Simulation summary

1. rhombohedral Hf2Ge2TiO10 (space group R3m): CHGNet 0.3.0 (machine-learned potential) (remark: without LO-TO splitting) maximum zone-center phonon frequency (no LO-TO splitting) 633 1/cm
2. orthorhombic InAg4Au (space group Cmmm): DFT-HSE06 (remark: without LO-TO splitting) maximum zone-center phonon frequency (no LO-TO splitting) 146 1/cm
3. orthorhombic AuSi6F5 (space group Cmcm): PET-MAD-S 1.6+D3(BJ) (machine-learned potential) (remark: without LO-TO splitting) maximum zone-center phonon frequency (no LO-TO splitting) 895 1/cm
4. tetragonal NiCo3Hf2Si4 (space group P-4m2): DFT-PBEsol (remark: without LO-TO splitting) maximum zone-center phonon frequency (no LO-TO splitting) 528 1/cm
5. orthorhombic Hg2Cd3Te5 (space group Imm2): PET-OMAD-S (machine-learned potential) (remark: without LO-TO splitting) maximum zone-center phonon frequency (no LO-TO splitting) 151 1/cm
6. tetragonal InMn2Ti (space group P4/mmm): DFT-PBEsol (remark: doubtful; without LO-TO splitting) maximum zone-center phonon frequency (no LO-TO splitting) 286 1/cm
7. GeSiC2 (space group R3m): rev-vdW-DF2 (remark: without LO-TO splitting) maximum zone-center phonon frequency (no LO-TO splitting) 896 1/cm
8. Cd4Sn2S3Se3 (space group Cm): MACE-MPA-0 (machine-learned potential) (remark: without LO-TO splitting) maximum zone-center phonon frequency (no LO-TO splitting) 204 1/cm
9. monoclinic InScY2N4 (space group C2/m): DFT-PBEsol (remark: without LO-TO splitting) maximum zone-center phonon frequency (no LO-TO splitting) 569 1/cm
10. tetragonal TaLiF6 (space group P4_2/mcm): PET-MAD-S 1.6 (machine-learned potential) (remark: without LO-TO splitting) maximum zone-center phonon frequency (no LO-TO splitting) 688 1/cm
11. tetragonal Al2CoCu (space group P4/mmm): DFT-PBEsol (remark: without LO-TO splitting) maximum zone-center phonon frequency (no LO-TO splitting) 363 1/cm
12. tetragonal TaYN2O (space group P4mm): BEEF-vdW (remark: without LO-TO splitting) maximum zone-center phonon frequency (no LO-TO splitting) 703 1/cm
13. trigonal Cu3Pt4Co (space group P3m1): PET-OMat-S (machine-learned potential) (remark: without LO-TO splitting) maximum zone-center phonon frequency (no LO-TO splitting) 243 1/cm
14. moissanite-6H (SiC), P63mc symmetry prior to optimization: DFT-PBEsol (remark: without LO-TO splitting) maximum zone-center phonon frequency (no LO-TO splitting) 933 1/cm [experiment: SiC (3-layer polytype, F-43m): highest zone-centre phonon 795 cm⁻¹ (Raman)]
15. orthorhombic BiCuCa (space group Pnma): SOGGA (remark: without LO-TO splitting) maximum zone-center phonon frequency (no LO-TO splitting) 213 1/cm
16. TbPdAl5 (space group P4/mmm): DFT-r2SCAN (remark: without LO-TO splitting) maximum zone-center phonon frequency (no LO-TO splitting) 336 1/cm
17. orthorhombic Zr2BAs (space group Cmcm): DFT-PBEsol (remark: without LO-TO splitting) maximum zone-center phonon frequency (no LO-TO splitting) 493 1/cm
18. monoclinic UCsO3Br (space group P2_1/m), uniaxial strain ∥ [010]: +3%, transverse dimensions constant: DFT-PBEsol (remark: without LO-TO splitting) maximum zone-center phonon frequency (no LO-TO splitting) 822 1/cm
19. tetragonal Al4Fe5Mn (space group P4/mmm): DFT (LDA) (remark: doubtful; without LO-TO splitting) maximum zone-center phonon frequency (no LO-TO splitting) 376 1/cm
20. CsNbCl6 (space group F-43m): PET-OMat-S (machine-learned potential) (remark: without LO-TO splitting) maximum zone-center phonon frequency (no LO-TO splitting) 344 1/cm
21. orthorhombic Ga2Sn5ZrO2 (space group Amm2): DFT-PBEsol (remark: without LO-TO splitting) maximum zone-center phonon frequency (no LO-TO splitting) 536 1/cm
22. cubic RbCs3Cl4 (space group Im-3m): PET-MAD-S 1.6 (machine-learned potential) (remark: without LO-TO splitting) maximum zone-center phonon frequency (no LO-TO splitting) 128 1/cm
23. trigonal NbBaN2O8 (space group P-3m1): MACE-MPA-0 (machine-learned potential) (remark: without LO-TO splitting) maximum zone-center phonon frequency (no LO-TO splitting) 1018 1/cm
24. rocksalt YSe (space group Fm-3m), at 1.5 GPa: DFT-r2SCAN (remark: without LO-TO splitting) maximum zone-center phonon frequency (no LO-TO splitting) 213 1/cm